First-principles data

Q: What does r2SCAN give for LaPt2Sn2 (#129)?
A: The density is 11.19 g/cm³, the cohesive energy is 5.34 eV/atom and the states at Fermi level is 0.53 per eV per atom.

Task: estimate the HSE06 result for Cs2NaAgCl6 (#225).
Answer: theoretical least direct gap 1.29 eV and density 3.42 g/cm³

Task: estimate the r2SCAN+U result for RaMnO3 (#194).
Answer: largest atomic moment 2.55 μB, magnetisation 0.00 T and lead of parallel spins over the best other order -103 meV per magnetic atom

Task: estimate the r2SCAN result for Sc3Rh4Ge4 (Immm).
Answer: density 7.68 g/cm³, energy above competing phases 57 meV/atom, cohesive energy 5.42 eV/atom and states at Fermi level 0.48 per eV per atom

Q: What does r2SCAN+rVV10 give for RbSbSe2 (P-1)?
A: The density is 4.66 g/cm³, the energy above competing phases is -23 meV/atom and the cohesive energy is 3.08 eV/atom.

Q: What does r2SCAN give for LiBa2NCl2 (#160)?
A: The theoretical band gap is 1.56 eV.

Task: estimate the r2SCAN result for MnNiPd (#107).
Answer: density 9.29 g/cm³, energy above competing phases 147 meV/atom, cohesive energy 4.22 eV/atom and states at Fermi level 0.43 per eV per atom

Task: estimate the r2SCAN result for TiW2 (#139).
Answer: density 14.44 g/cm³, cohesive energy 6.90 eV/atom and states at Fermi level 0.97 per eV per atom

Q: What does r2SCAN+U give for KPaUO6 (P4/nmm)?
A: The density is 6.52 g/cm³ and the energy above competing phases is 49 meV/atom.

Task: estimate the r2SCAN+U result for BeV2F6 (#4).
Answer: net magnetic moment 0.00 μB/atom

Task: estimate the rev-vdW-DF2 result for CuBr2 (C2/m).
Answer: volume 25.0 Å³/atom
Experiment gives CuBr2 (C2/m) a volume of 25.58 Å³/atom (293 K, diffraction).

Q: What does r2SCAN give for Fe3Ge2B (#191)?
A: The volume is 12.8 Å³/atom.

Task: estimate the r2SCAN result for Ti8CoNi9Sn8 (#111).
Answer: density 7.55 g/cm³, energy above competing phases 38 meV/atom, cohesive energy 4.74 eV/atom and states at Fermi level 0.19 per eV per atom

Task: estimate the r2SCAN result for Lu2Pd2Pb (#127).
Answer: formation energy -0.86 eV/atom

Q: What does r2SCAN+rVV10 give for LaPtSb (#216)?
A: The shear modulus is 30 GPa and the Young's modulus is 82 GPa.

Task: estimate the r2SCAN result for Hf2Re3Pt (#194).
Answer: theoretical band gap 0.00 eV